First-principles data

| compound | space group | system | functional | remark | volume [Å³/atom] | experimental value |
|---|---|---|---|---|---|---|
| rhombohedral Pt₂NiSi₃ | R3m | biaxially strained by -3% in the (112̄0) plane | HISS | - | 15 | - |
| tetragonal CaC₄O₄ | I4₁/amd | - | DFT-r2SCAN | - | 14 | - |
| CrCl2 | Cmc21 | - | HSE06+D3 | not the ground state | 24 | CrCl2 (Pnnm): volume = 23.00 Å³/atom (diffraction) |
| monoclinic Sr₂Li₂TiSe₅ | C2/m | - | DFT-PBEsol | - | 23 | - |
| tetragonal Pd₅Au | P4/mmm | - | HSE03 | - | 15 | - |
| rhombohedral Cd₄BeSTe₄ | R3m | - | DFT-HSE06 | - | 31 | - |
| tetragonal Ta₂Ir₂Zn | P4/mbm | - | DFT-r2SCAN | - | 17 | - |
| tetragonal Sc₅Pt₄Sn | P4/mmm | - | DFT-PBEsol | - | 18 | - |
| tetragonal Ca₂SbH | P4/nmm | - | PET-OMat-S (machine-learned potential) | - | 23 | - |
| monoclinic Sr₂AuAsO₆ | C2/m | biaxially strained by -1.5% in the (010) plane | DFT-HSE06 | - | 13 | - |
| trigonal VSeTe | P3m1 | - | rVV10 | - | 24 | - |
| ilmenite CdSnO3 | R-3 | -2% uniaxial strain along [11-20] | DFT-HSE06 | - | 13 | - |